Computed values

At the r²SCAN level, MgCu5Zn2 (space group Immm) shows a volume of 13.0 Å3/atom. According to r²SCAN, Pd7InBi2Sb2 (space group C2/m) has a volume of 20.6 Å3/atom. At the r2SCAN+rVV10 level, La3BiAs (space group Pnma) shows a volume of 32.3 Å3/atom. According to r2SCAN+rVV10, C9H4S4 (space group C2/c) has a volume of 13.3 Å3/atom. At the r²SCAN level, AgCu3S2 (space group Ibam) shows a volume of 19.0 Å3/atom. According to r²SCAN, MgNiPdIn (space group F-43m) has a volume of 15.6 Å3/atom. At the r²SCAN level, HfTiCN (space group R3m) shows a volume of 11.0 Å3/atom. At the r²SCAN level, Ce3RhPt2InPb2 (space group Amm2) shows a volume of 23.6 Å3/atom. According to r²SCAN, CoIr3 (space group C2/m) has a volume of 13.5 Å3/atom. At the r2SCAN+rVV10 level, Sr4SbAs2 (space group I-42d) shows a volume of 31.6 Å3/atom. According to r2SCAN+rVV10, CsK4AuAs2 (space group P63/mmc) has a volume of 35.1 Å3/atom. According to r²SCAN, Pt2InGa (space group P21/m) has a volume of 18.3 Å3/atom. At the r²SCAN level, Ta4Mn2N (space group Fd-3m) shows a volume of 14.2 Å3/atom. At the r²SCAN level, MgTeO3 (space group Pnma) shows a volume of 12.1 Å3/atom. According to r²SCAN, Ti4FeIr (space group P4/mmm) has a volume of 14.7 Å3/atom. According to r2SCAN+rVV10, AgN2HO6 (space group C2/c) has a volume of 11.1 Å3/atom. At the r2SCAN+rVV10 level, CsNiUTe3 (space group Cmcm) shows a volume of 34.0 Å3/atom. At the r2SCAN+U+rVV10 level, KMgCrBr6 (space group P-31c) shows a volume of 30.5 Å3/atom. According to r2SCAN+rVV10, Na3PrHo2Se6 (space group C2/m) has a volume of 25.6 Å3/atom. At the r²SCAN level, CaAuZn2Ga (space group Imm2) shows a volume of 19.4 Å3/atom. At the r²SCAN level, CaZrIrO6 (space group P-31c) shows a volume of 13.4 Å3/atom. At the r²SCAN level, CaPd2Al (space group R-3m) shows a volume of 19.9 Å3/atom. According to r²SCAN, Sc4PSeS2 (space group P2/m) has a volume of 18.6 Å3/atom. As measured, PrV2O6(IO3) (Pbcm) has a volume of 14.07 Å³/atom (100 K, diffraction). At the r²SCAN level, PrV2O6(IO3) (space group Pbcm) shows a volume of 14.3 Å3/atom.